First-principles data

cubic ZnS was studied in revTPSS, where its elastic stiffness constant C33 equals 97.5 GPa, its elastic stiffness constant C44 equals 44.4 GPa and its elastic stiffness constant C66 equals 44.4 GPa. Measurements on ZnS (F-43m) find a C44 of 46.2 GPa (cubic ZnS structure).
Within BLYP, Mn3O4 (I41/amd) is found to have a bulk modulus B of 105 GPa. Measurements on it find a bulk modulus of 137 GPa (hausmannite, powder, isothermal, K' assumed 4, diamond anvil cell XRD).
Ti₃SiC₂ MAX phase was studied in rev-vdW-DF2, where its mean atomic volume equals 11.9 Å^3/atom. Experiment gives Ti3SiC2 (P63/mmc) a volume of 11.96 Å³/atom (diffraction).
Within PBE, NdAlO3 (R-3c) is found to have a static εr of 27.3. As measured, it has a static permittivity of 22.3 (ceramic, at 10 GHz).
Within PBEsol, Cr (Im-3m) is found to have a longitudinal sound speed of 7.74 km s⁻¹, a transverse acoustic velocity of 4.18 km s⁻¹ and a Debye temperature TD of 617 K. In the lab, it shows a longitudinal speed of sound of 6.608 km/s (polycrystal, 293 K), a transverse speed of sound of 4 km/s (at 293 K) and a Debye temperature of 630 K (compiled low-temperature limit).
Within HSE06+D3, scheelite-type KIO₄ (remark: of the electrons alone, at long wavelengths) is found to have a refractive index of 1.60 and a birefringence δ of 0.0248. Experiment gives KIO4 (I41/a) a refractive index of 1.6205 (tetragonal, at 589 nm).
Within r2SCAN+D3, zinc-blende AlP (F-43m) is found to have an isotropic modulus of rigidity of 51.7 GPa, an E_iso of 131 GPa, an isotropic transverse contraction ratio of 0.265, an elastic stiffness constant C11 of 139 GPa, an elastic stiffness constant C12 of 69.5 GPa and an elastic stiffness constant C13 of 69.5 GPa.
double perovskite Ba₂NiWO₆ was studied in BLYP, where its heat of formation equals -2.41 eV per atom.
hexagonal Ce₂O₃ (r2SCAN+U relaxed structure) was studied in CAM-B3LYP, where its calculated Eg (direct) equals 6.47 eV. Experiment gives it a band gap of 2.4 eV (optical measurement).
AlCl₃ (C2/m) was studied in PBE+D3, where its heat of formation equals -1.66 eV per atom. As measured, it has a formation enthalpy of -704.3 kJ/mol (298.15 K, evaluated thermochemical table).
chalcostibite CuSbS₂ was studied in PBE, where its static εr equals 26.6. Measurements on CuSbS2 (Pnma) find a static permittivity of 100 (295 K, at 10 GHz, along chain axis).
Within PBE, ottemannite Sn2S3 (Pnma) is found to have a heat of formation of -0.41 eV per atom. When Sn2S3 (Pnma) is measured, the formation enthalpy is -254.5 kJ/mol, or -0.5275 eV/atom (powder, 298 K, Knudsen effusion mass loss).